We ran PET-OMat-S (machine-learned potential) on Sr3BSbO3 (P6_3/mmc) and found that its wavenumber of the lowest-lying optical phonon at the Brillouin zone centre (negative if imaginary) is 54.03 cm^-1, its average lattice thermal conductivity at 300 K is 1.774 W/m-K, its phonon thermal conductivity perpendicular to the c-axis at 300 K is 1.793 W/m-K, its c-axis lattice thermal conductivity at 300 K is 1.738 W/m-K and its direction-averaged lattice contribution to the thermal conductivity at 300 K with every element isotopically pure is 1.797 W/m-K.
When HfTiNbSn (P4mm) is calculated with DFT-PBEsol, the volume per atom is 19 Å³/atom.
In experiments on unstrained PdCoO2 (delafossite, R-3m), the band gap is 0 eV (metallic, no gap). We ran DFT-HSE06 on delafossite PdCoO2 (R-3m) ((10-10) in-plane biaxial strain of +1.6%) and found that its calculated band-gap energy is 0.0 eV.
When barium orthogermanate (Fddd) is calculated with DFT-PBEsol (remark: doubtful), the directionally averaged hole effective mass (harmonic mean) is 2.049 m0.